First-principles data

| Crystal | Symmetry | Case | measured | Functional | Volume [Å³ per atom] |
|---|---|---|---|---|---|
| C1 Si5 | P3m1 | - | - | DFT-PBEsol | 16.5 |
| Co1 I3 | R-3 | under 3 GPa | - | r2SCAN+rVV10 | 27.9 |
| tetragonal zirconia | - | under 5 GPa | ZrO2 (P42/nmc) at ambient pressure: volume = 11.16 Å³/atom (diffraction) | SCAN+rVV10 | 10.9 |
| La1 Pt1 Si1 | I41md | -1.5% (001) biaxial strain | - | DFT-HSE06 | 21.7 |